Calculated properties

1. ordered NiHf₀.₅Ti₀.₅O₃ (R3, No. 146), +1.6% biaxial strain in the (0001) plane: PBEsol volume 10.6 Å3/atom
2. ordered Hf₀.₅Zr₀.₅Si₀.₅Ge₀.₅ (Pm, No. 6): PET-MAD-S 1.6 (machine-learned potential) volume 17.9 Å3/atom
3. NiFe intermetallic (C2/m, No. 12): PET-OMat-S (machine-learned potential) volume 10.6 Å3/atom; vs lab value: NiFe (P4/mmm): volume = 11.49 Å³/atom (diffraction)
4. V5Si3 (P63/mcm): PBEsol volume 12.9 Å3/atom; vs lab value: V5Si3 (I4/mcm): volume = 13.21 Å³/atom (diffraction)
5. calcium gold arsenide CaAuAs (P6₃/mmc, No. 194), +1% biaxial strain in the (10-10) plane: vdW-DF-cx volume 22.5 Å3/atom
6. perovskite LaWN₃: PET-OMat-S (machine-learned potential) volume 13.1 Å3/atom
7. CuCrS2 (R-3m), -1% uniaxial strain along [0001]: MACE-MPA-0 (machine-learned potential) volume 18.6 Å3/atom; vs lab value: unstrained CuCrS2 (R3m): volume = 16.35 Å³/atom (300 K, diffraction)
8. Fe₂Pt₃Co₃ intermetallic (P4mm, No. 99): PBEsol volume 12.5 Å3/atom
9. TiNb2MoN4 (P3m1), -0.5% biaxial strain in the (11-20) plane: PBEsol volume 10.1 Å3/atom
10. Sr₃LaTaAl₃O₁₂ (Amm2, No. 38), +1.6% uniaxial strain along [100]: MACE-MPA-0 (machine-learned potential) volume 11.9 Å3/atom
11. ruthenium iridium oxide RuIrO₄ (Cmmm, No. 65): MACE-MPA-0 (machine-learned potential) volume 11.0 Å3/atom
12. cadmium aluminum tin oxide CdAl₂SnO₆ (P-3m1, No. 164): r2SCAN+D3(BJ) volume 11.5 Å3/atom
13. BN (P-6m2), at 2 GPa: GFN1-xTB (tight binding) volume 8.4 Å3/atom; vs lab value: BN (F-43m) at ambient pressure: volume = 5.91 Å³/atom (diffraction)
14. Pd₅IrGeSi₂ (Amm2, No. 38): BLYP volume 16.1 Å3/atom
15. NiAl₂ intermetallic (I4/mmm, No. 139), +1% biaxial strain in the (001) plane: RPBE volume 13.8 Å3/atom
16. ordered In₀.₅Ga₀.₅P (P3m1, No. 156): r²SCAN volume 22.9 Å3/atom
17. SrRuO3 (Cmcm): PBEsol volume 11.9 Å3/atom; vs lab value: SrRuO3 (Pnma): volume = 12.08 Å³/atom (diffraction)
18. face-centered cubic Al: SevenNet-0 (machine-learned potential) volume 16.5 Å3/atom; vs lab value: volume = 16.41 Å³/atom (diffraction)
19. altaite (PbTe): PBE volume 35.3 Å3/atom; vs lab value: volume = 33.36 Å³/atom (120 K, diffraction)
20. SnSF₂ (P4/mmm, No. 123): WC volume 21.0 Å3/atom
21. TaNbCN (P4/mmm, No. 123), +1.2% biaxial strain in the (001) plane: PBE volume 11.2 Å3/atom
22. ordered ZnS₀.₅Se₀.₅ (P-4m2, No. 115), +1% biaxial strain in the (001) plane: Stillinger-Weber (force field) volume 21.7 Å3/atom
23. barium titanium tin oxide Ba₂TiSnO₆ (Pmm2, No. 25), at 9 GPa: rigid-ion Morse (force field) (remark: doubtful) volume 12.8 Å3/atom
24. ScAlN2 (P4/mmm), -2.4% biaxial strain in the (100) plane: revPBE volume 9.9 Å3/atom